Calculated properties

compound & symmetry & case & theory & remark & ionization potential [eV] & experiment \\
\hline
γ-palladium dichloride & P21/c & atomically thin sheet, 2 layers & rVV10 & - & 6.52 & - \\
Rb2TiF5 & Immm & (100) surface, 10.0 Å film & DFT (PBEsol) & - & 1.58 & - \\
2H-tungsten disulphide & P63/mmc & atomically thin sheet, 3 layers & DFT-LDA & - & 5.11 & WS2 (R3m): ionisation energy = 5.74 eV (film, 1 layer) \\
Sb6S2Te7 & C2/m & (110) surface, 8.2 Å film & HSE12 & - & 5.43 & - \\
MgCdSSe & Pmn21 & (100) surface, 10.4 Å film & DFT (PBEsol) & - & 6.07 & - \\
AgIIn2Te3 & Cm & (0 1 0)-oriented surface, 6.7 Å film & DFT (PBEsol) & - & 5.09 & - \\
HgSe4Zn3 & P3m1 & (11-20)-oriented surface, 10.1 Å film & optB88-vdW & - & 5.75 & - \\
Zn5STe4 & Imm2 & (100) surface, 6.3 Å film & HSE06 hybrid DFT & - & 5.92 & - \\
mercuric selenide & Pmn21 & (1 0 0)-oriented surface, 3.9 Å film & mTASK & - & 5.08 & HgSe (F-43m): ionisation energy = 5.8 eV (photoelectric threshold) \\
Pb2STe & R3m & (11-20)-oriented surface, 6.4 Å film & HSE06 hybrid DFT & - & 5.01 & - \\
Cd5OS4 & I-4m2 & (100) surface, 6.1 Å film & DFT-LDA & doubtful: the cells may differ in a second way, such as a distortion that only some of them made, so their differences needn't come from the stated change & 5.74 & - \\
AlCsTe2 & I4/mcm & (1 0 0)-oriented surface, 4.5 Å film & LAK & - & 5.11 & - \\
Cd2MgO3 & Cc & (0 1 0)-oriented surface, 10.4 Å film & r2SCAN meta-GGA & - & 5.76 & - \\
Sb4S2SeTe3 & Cm & sheet, 1 layer & sX-LDA & doubtful & 6.41 & - \\
Cu2S3Si & - & (010) thin film, about 11 Å thick (on the ordered crystal's own axes), with Se for the outermost S & HSE06 hybrid DFT & - & 5.07 & - \\
AgPS4Zn & I-4 & (1 0 0)-oriented surface, 11.3 Å film & GAM & - & 6.18 & - \\
CrRbSe2 & P-3m1 & (11-20)-oriented surface, 7.6 Å film & HSE06 hybrid DFT & - & 3.95 & - \\
PbTe2Zn & - & neutral Te vacancy (V_Te) (next to 3 Pb) in a sheet, 36-atom cell & DFT (PBEsol) & doubtful & 5.06 & - \\
AsKO6Se & P312 & (11-20)-oriented surface, 9.7 Å film & r2SCAN meta-GGA & - & 7.63 & - \\
GaAlP2 & C2/m & (100) surface, 19.3 Å film & TASK & - & 4.78 & - \\
Ba2Cl6Sr & Immm & (1 1 0)-oriented surface, 8.2 Å film & optB86b-vdW & - & 7.21 & - \\
MgS2Zn & I-42d & (1 1 0)-oriented surface, 7.8 Å film & HSE06 hybrid DFT & - & 6.99 & - \\
Nb3ReSe8 & Cm & atomically thin sheet, 1 layer & r2SCAN+D3(BJ) & - & 5.54 & - \\
Ca2Zn2SiGe & P-6m2 & (11-20) surface, 8.4 Å film & HSE06 hybrid DFT & - & 3.80 & - \\
GaInSTe & - & neutral Te vacancy (V_Te) in a sheet, 36-atom cell & r2SCAN meta-GGA & doubtful & 6.00 & - \\
CdSe5Sn4 & I4/m & (1 0 0)-oriented surface, 9.3 Å film & TM & - & 4.38 & - \\
Cs2Y2S3Te & P3m1 & (11-20) surface, 10.3 Å film & DFT (PBEsol) & - & 3.67 & - \\
As2CdSr2 & Cmc21 & (1 0 0)-oriented surface, 4.4 Å film & HLE16 & - & 3.67 & - \\
F6SrVZn & P312 & (11-20)-oriented surface, 8.1 Å film & HSE06 hybrid DFT & - & 4.95 & - \\
Ge2SeTe & Pmc21 & atomically thin sheet, 1 layer & SCAN & doubtful & 4.40 & - \\
BaTiO3 & C2/c & (001) surface, 11.9 Å film & HISS+SOC & - & 7.11 & - \\
O6Ti2V & Pnnm & (1 0 0)-oriented surface, 9.3 Å film & r2SCAN meta-GGA & - & 5.22 & - \\